Computed values

crystal	space group	case	method	remark	result	experimental value
tetragonal NbSiC2	P-4m2, no. 115	-	PBE	-	volume per atom 12.5 Å³/atom	-
trigonal ordered MoS1.5Se0.5	P3m1, no. 156	+3.6% axial strain along [1-100] at fixed cross-section	r²SCAN	-	computed E_g^dir 1.189 eV	-
cubic vanadium monoboride	Fm-3m, no. 225	-	PBEsol	-	D(E_F) 0.266 states/eV per atom; mean Fermi speed 4.290 10⁵ m/s; modulus of rigidity (Hill average) 151.1 GPa; Young's modulus (Voigt–Reuss–Hill average) 376.9 GPa; C11 591.1 GPa; C12 76.89 GPa	-
cubic cesium auride	Pm-3m, no. 221	[111] axis strained uniaxially by -1.5%	LDA	-	electron effective mass 0.18 m0	-
SrZrO3	Pnma	-	MACE-MPA-0 (machine-learned potential)	-	modulus of rigidity (Hill average) 81.55 GPa; Young's modulus (Voigt–Reuss–Hill average) 206.7 GPa; isotropic Poisson ratio (VRH) 0.268; longitudinal wave velocity of the polycrystalline aggregate 6.999 km/s; v_t (polycrystal) 3.943 km/s; elastic Debye temperature θ_D 537.3 K	Young's modulus = 170 GPa (perovskite), Poisson's ratio = 0.25
monoclinic ordered W0.5Mo0.5Si2	C2/m, no. 12	[001] axis strained uniaxially by +3%	LDA	-	DOS near E_F (about ±0.2 eV) 0.101 states/eV per atom	-
zinc(II) selenide	-	-	GW (G₀W₀@PBE)	-	computed E_g^dir 1.847 eV	band gap = 2.67 eV (300 K, direct)
cubic PbZrO3	Pm-3m	-	PET-MAD-S 1.6 (machine-learned potential)	-	volume per atom 14.4 Å³/atom	PbZrO3 (Pbam): volume = 14.27 Å³/atom (100 K, diffraction)
cubic HgSe2	Pa-3, no. 205	in the unit cell of HgS2	PBE+D3(BJ)	without LO-TO splitting	highest Γ-point phonon frequency 270 1/cm	-
tetragonal TiMoN	I41md, no. 109	-	MS2	doubtful: it includes the strain energy of another functional's geometry	E_f -0.85 eV/atom	-
trigonal ordered SnS1.75Se0.25	P3m1, no. 156	[0001] axis strained uniaxially by +1.5%	PET-OMat-S+D3(BJ) (machine-learned potential)	-	strain energy per atom 0.404 meV atom⁻¹; uniaxial tensile stress (negative in compression) 0.333 GPa	-
Hf2ZrS2Se4	-	two-dimensional structure, +0.75% in-plane uniaxial strain perpendicular to the shortest lattice vector	r²SCAN	without LO-TO splitting	highest Γ-point phonon frequency 302 1/cm	-